Simulation summary

* Cu2SiSeS2 [Imm2]: hybrid DFT (HSE06) volume 18.9 Å³/atom
* monoclinic Mg1 Na2 S4 Sn1 [P2/m]: r2SCAN+rVV10 volume 20.0 Å³/atom
* monoclinic Ba1 O3 Te1 [P2₁/m]: r2SCAN+rVV10 volume 18.3 Å³/atom [observed: volume 18.76 Å³/atom (diffraction)]
* Mn2Te3O8 [C2/c]: r2SCAN+U volume 15.9 Å³/atom [observed: volume 15.67 Å³/atom (diffraction)]
* orthorhombic Cu9 Ni2 Y3 [Immm]: DFT (r2SCAN) volume 15.2 Å³/atom
* monoclinic Cd2 Mg1 Te3 [Cc]: r2SCAN+rVV10 volume 34.2 Å³/atom
* tetragonal Al1 Ta1 [P4/mmm]: DFT (r2SCAN) volume 16.6 Å³/atom
* orthorhombic Hf1 Rh1 Zn1 [Cmcm]: r2SCAN+rVV10 volume 16.3 Å³/atom
* Rh2O3(II)-type In₂O₃: DFT (r2SCAN) volume 12.3 Å³/atom [observed: In2O3 (R-3c): volume 12.61 Å³/atom (diffraction)]
* Sr4Fe3O10 [I4/mmm]: DFT (r2SCAN) volume 12.0 Å³/atom
* trigonal S1 Te1 Ti1 [P3m1]: r2SCAN+D4 volume 23.7 Å³/atom
* Ba2TbWO6 [Fm-3m]: DFT (r2SCAN) volume 14.9 Å³/atom
* tetragonal Cd1 In2 P4 Sn1 [I-42m]: r2SCAN+rVV10 volume 25.4 Å³/atom
* TbCuOSe [P4/nmm]: DFT (r2SCAN) volume 16.4 Å³/atom
* orthorhombic Sc4 Te3 [Cmmm]: DFT (r2SCAN) volume 26.5 Å³/atom
* cubic B6 Rb1 [Pm-3m]: DFT (r2SCAN) volume 11.1 Å³/atom